At the r²SCAN level, Sn2GaIn2Mg in Ibam shows an atomic volume of 25.3 Å³/atom.
At the PBEsol level, Ga3B3As4Bi2 in P3m1 (ε_[11-20] = +4.5%, uniaxial) shows an atomic volume of 21.0 Å³/atom.
At the PET-OMat-S (machine-learned potential) level, Ta2O5 in C2/m (ε_[001] = +0.8%, uniaxial) shows an atomic volume of 18.7 Å³/atom. As measured, unstrained Ta2O5 (Pmmm) has a volume of 12.73 Å³/atom (diffraction).
At the PBEsol level, L12 Pd3Fe (2.5 GPa) shows an atomic volume of 13.8 Å³/atom.
According to r²SCAN, PtYb in Pm-3m (remark: doubtful) has an atomic volume of 20.3 Å³/atom. Measurements on PtYb (Pnma) find a volume of 20.63 Å³/atom (diffraction).
According to rVV10, TaS3 in P2_1/m has an atomic volume of 18.8 Å³/atom. Experiment gives TaS3 (C2/m) a volume of 19.46 Å³/atom (293 K, diffraction).
At the MACE-MPA-0 (machine-learned potential) level, Al7Pd2Y3 in R-3m (ε_[0001] = +2%, uniaxial) shows an atomic volume of 19.2 Å³/atom.
At the MACE-MPA-0 (machine-learned potential) level, Hf2V3Co in R-3m (at 5 GPa) shows an atomic volume of 15.1 Å³/atom.
At the SevenNet-0 (machine-learned potential) level, Ni9Y2Mg in R3m ((10-10)-plane biaxial strain: +1.5%) shows an atomic volume of 14.1 Å³/atom.
At the WC level, HfAgZn2 in Fm-3m shows an atomic volume of 16.1 Å³/atom.
According to PET-OMat-S (machine-learned potential), Ti2Pt3Rh3 in R-3m has an atomic volume of 14.7 Å³/atom.
At the HSE06 level, V2Hf3C3N2 in I4/mmm shows an atomic volume of 10.8 Å³/atom.
At the r2SCAN+D3(BJ) level, CAl4Br6O in R3m shows an atomic volume of 29.4 Å³/atom.
At the PET-OMAD-S (machine-learned potential) level, Sn4Ge10SiC in P1 (-0.75% biaxial strain in the (001) plane) shows an atomic volume of 23.3 Å³/atom.
According to HSE06+D3, TiSHCl in R3m (-1.6% biaxial strain in the (0001) plane) has an atomic volume of 14.2 Å³/atom.
According to optB88-vdW, GaNiHf in P-62m has an atomic volume of 15.4 Å³/atom.